Calculated properties

Compound	Space group	System	expt.	Functional	Result
SnSSe	P3m1	N-for-S substitution (NS) (site 1 of 2), 1 out of 8	-	PBE+D3(BJ)	unit-cell edge length a 3.727 Å; c-axis lattice parameter 11.69 Å; ⟨d$_{NN}$⟩ (dopant site, 3-fold coordination) 2.218 Å; relative change in mean atomic volume -2.694 %
In3GaSe3S	Cm	-	-	r2SCAN+D3(BJ)	unit-cell edge length a 16.81 Å; unit-cell parameter b 3.896 Å; c-axis lattice parameter 6.787 Å; theoretical density 5.161 g/cm³; average distance from each atom to its closest neighbor 2.536 Å; angle β between the conventional lattice vectors a and c 98.39 °
Co3NiSi8	C2/m	-	-	PBEsol	unit-cell edge length a 6.514 Å; unit-cell parameter b 3.761 Å; c-axis lattice parameter 12.50 Å
Ni$_4$CoSi$_{10}$	Immm	-	-	PBEsol	unit-cell edge length a 3.797 Å; unit-cell parameter b 5.352 Å; c-axis lattice parameter 18.96 Å
rutile ruthenium dioxide	-	-	a = 4.49, c = 3.106 Å, density = 6.97 g/cm³ (rutile)	PBEsol	unit-cell edge length a 4.469 Å; c-axis lattice parameter 3.093 Å; theoretical density 7.155 g/cm³; average distance from each atom to its closest neighbor 1.934 Å; min. internuclear distance 1.934 Å
WSSe	P3m1	As substituting for Se (site 2 of 4), 25% As	-	PBE+D3(BJ)	unit-cell edge length a 3.198 Å; c-axis lattice parameter 24.86 Å; ⟨d$_{NN}$⟩ (dopant site, 3-fold coordination) 2.615 Å; relative change in mean atomic volume -1.352 %
1T'-molybdenum ditelluride	-	-	a = 6.313, b = 3.471, c = 13.805 Å (powder XRD, on the paper's own axes), density = 7.67 g/cm³ (β, monoclinic)	PBE+D3(BJ)	unit-cell edge length a 6.335 Å; unit-cell parameter b 3.470 Å; c-axis lattice parameter 13.27 Å; theoretical density 8.017 g/cm³; average distance from each atom to its closest neighbor 2.729 Å; angle β between the conventional lattice vectors a and c 93.99 °
TiZrSi$_2$	Pm	-	-	PBEsol	unit-cell edge length a 5.137 Å; unit-cell parameter b 3.702 Å; c-axis lattice parameter 13.43 Å; angle β between the conventional lattice vectors a and c 90.65 °
HfTi2N3	P2/m	-	-	PBE	unit-cell edge length a 5.349 Å; unit-cell parameter b 3.091 Å; c-axis lattice parameter 7.550 Å
PtSnS	P213	Te substituting for S, 1 in 8	-	PBEsol	unit-cell edge length a 6.165 Å; ⟨d$_{NN}$⟩ (dopant site, 4-fold coordination) 2.637 Å; relative change in mean atomic volume 2.721 %
Zn$_2$SSe	P6$_3$mc	P-for-S substitution (PS), 12.5% P substitution	-	PBEsol	unit-cell edge length a 3.876 Å; c-axis lattice parameter 12.79 Å; ⟨d$_{NN}$⟩ (dopant site, 4-fold coordination) 2.296 Å; relative change in mean atomic volume 0.008 %
hexagonal niobium diboride	-	-	a = 3.11, c = 3.27 Å (C32 (AlB2 type))	PBEsol	unit-cell edge length a 3.095 Å; c-axis lattice parameter 3.289 Å
TaTi$_2$LaO$_8$	I$\bar{4}$m2	-	-	PBE	unit-cell edge length a 7.102 Å; c-axis lattice parameter 6.392 Å; theoretical density 5.600 g/cm³; average distance from each atom to its closest neighbor 1.898 Å; min. internuclear distance 1.823 Å
BiSbI$_6$	R3	-	-	PBE+D3(BJ)	unit-cell edge length a 7.458 Å; c-axis lattice parameter 20.56 Å; theoretical density 5.495 g/cm³; average distance from each atom to its closest neighbor 3.041 Å; average interlayer spacing 6.852 Å
δ′-niobium nitride	P6$_3$/mmc	Ta-for-Nb substitution (TaNb), 1 out of 18	-	PBE	unit-cell edge length a 2.984 Å; c-axis lattice parameter 5.566 Å; ⟨d$_{NN}$⟩ (dopant site, 6-fold coordination) 2.200 Å; relative change in mean atomic volume 0.007 %
Hf$_2$MgN$_3$I	P4/mmm	Zn-for-Mg substitution (ZnMg), 1 out of 4	-	PBE	unit-cell edge length a 3.170 Å; c-axis lattice parameter 10.60 Å; ⟨d$_{NN}$⟩ (dopant site, 6-fold coordination) 2.259 Å; relative change in mean atomic volume -0.084 %
GeSi$_2$N$_4$	Imma	-	-	PBEsol	unit-cell edge length a 5.597 Å; unit-cell parameter b 5.617 Å; c-axis lattice parameter 7.932 Å
Co$_3$Ti$_3$Ge$_2$Si	P$\bar{6}$2m	-	-	PBEsol	unit-cell edge length a 6.073 Å; c-axis lattice parameter 3.659 Å
Ga$_2$NbSc	-	(110) film, ≈8-Å-thick layer	-	PBEsol	unit-cell edge length a 4.085 Å; unit-cell parameter b 8.082 Å; average distance from each atom to its closest neighbor 2.806 Å; z$_{max}$ − z$_{min}$ of the atomic positions 6.503 Å
AlSc2N3	Immm	-	-	PBE	unit-cell edge length a 3.085 Å; unit-cell parameter b 4.466 Å; c-axis lattice parameter 9.237 Å
Mo$_2$SSe$_2$Te	P3m1	-	-	PBE+D3(BJ)	unit-cell edge length a 3.298 Å; c-axis lattice parameter 12.78 Å
GeSSe	P3m1	-	-	PBE+D3(BJ)	unit-cell edge length a 3.498 Å; c-axis lattice parameter 11.69 Å
Pt$_3$Ta	Pmmn	Zn-for-Pt substitution (ZnPt) (site 2 of 2), 16.7% Zn substitution	-	r2SCAN	unit-cell edge length a 4.616 Å; unit-cell parameter b 5.583 Å; c-axis lattice parameter 4.813 Å; ⟨d$_{NN}$⟩ (dopant site, 12-fold coordination) 2.793 Å; relative change in mean atomic volume -0.892 %
Hf3InN4	Pm-3m	Mn substituting for In, 1 in 4	-	PBEsol	unit-cell edge length a 4.518 Å; ⟨d$_{NN}$⟩ (dopant site, 6-fold coordination) 2.244 Å; relative change in mean atomic volume -1.903 %